Computed values

Cu [Fm-3m] | RPBE | elastic modulus C$_{44}$ 71.87 GPa | Hill-averaged Poisson ratio 0.333 | aggregate compressional wave velocity V$_P$ 4.671 km s⁻¹ | polycrystalline transverse sound velocity 2.340 km s⁻¹ | θ$_D$ from elastic constants 337.2 K; vs lab value: C44 75 GPa (from elastic measurements), Poisson's ratio 0.34 (fcc, 293 K), longitudinal speed of sound 4.76 km/s (polycrystal, 295 K), transverse speed of sound 2260 m/s, or 2.26 km/s (mean value), Debye temperature 343 K (compiled low-temperature limit)
Ba2 I1 N1 [R$\bar{3}$m] | SevenNet-0 (machine-learned potential) | elastic modulus C$_{44}$ 16.31 GPa | Hill-averaged Poisson ratio 0.325 | aggregate compressional wave velocity V$_P$ 3.232 km s⁻¹ | polycrystalline transverse sound velocity 1.645 km s⁻¹ | θ$_D$ from elastic constants 172.1 K
hcp sodium | MACE-MPA-0 (machine-learned potential) | elastic modulus C$_{44}$ 2.67 GPa
Ag1 Al7 [R$\bar{3}$m] | EAM (force field) | elastic modulus C$_{44}$ 25.28 GPa | Hill-averaged Poisson ratio 0.354 | aggregate compressional wave velocity V$_P$ 5.694 km s⁻¹ | polycrystalline transverse sound velocity 2.708 km s⁻¹ | θ$_D$ from elastic constants 355.3 K
ordered Ga$_{0.625}$In$_{0.375}$N [P3m1] | PET-OMat-S (machine-learned potential) | elastic modulus C$_{44}$ 67.48 GPa | Hill-averaged Poisson ratio 0.264 | calculated Vickers hardness (empirical relation) 12.04 GPa | aggregate compressional wave velocity V$_P$ 6.304 km s⁻¹ | polycrystalline transverse sound velocity 3.570 km s⁻¹ | θ$_D$ from elastic constants 498.2 K
Mg (magnesium) [R$\bar{3}$m] | MEAM (force field) | elastic modulus C$_{44}$ 16.75 GPa | Hill-averaged Poisson ratio 0.283 | aggregate compressional wave velocity V$_P$ 5.965 km s⁻¹ | polycrystalline transverse sound velocity 3.281 km s⁻¹ | θ$_D$ from elastic constants 381.9 K; vs lab value: Mg (P63/mmc): Poisson's ratio 0.291, longitudinal speed of sound 5.77 km/s (drawn, annealed), transverse speed of sound 3050 m/s, or 3.05 km/s (mean value), Debye temperature 406 K (calorimetric, low-temperature limit, low-temperature calorimetry)
Co3 Mn1 [R$\bar{3}$m] | PET-OMat-S (machine-learned potential) | elastic modulus C$_{44}$ 59.22 GPa | Hill-averaged Poisson ratio 0.324 | aggregate compressional wave velocity V$_P$ 5.317 km s⁻¹ | polycrystalline transverse sound velocity 2.716 km s⁻¹ | θ$_D$ from elastic constants 402.2 K
PdNi3 [R-3m] | EAM (force field) | elastic modulus C$_{44}$ 51.30 GPa | Hill-averaged Poisson ratio 0.327 | aggregate compressional wave velocity V$_P$ 4.891 km s⁻¹ | polycrystalline transverse sound velocity 2.479 km s⁻¹ | θ$_D$ from elastic constants 360.3 K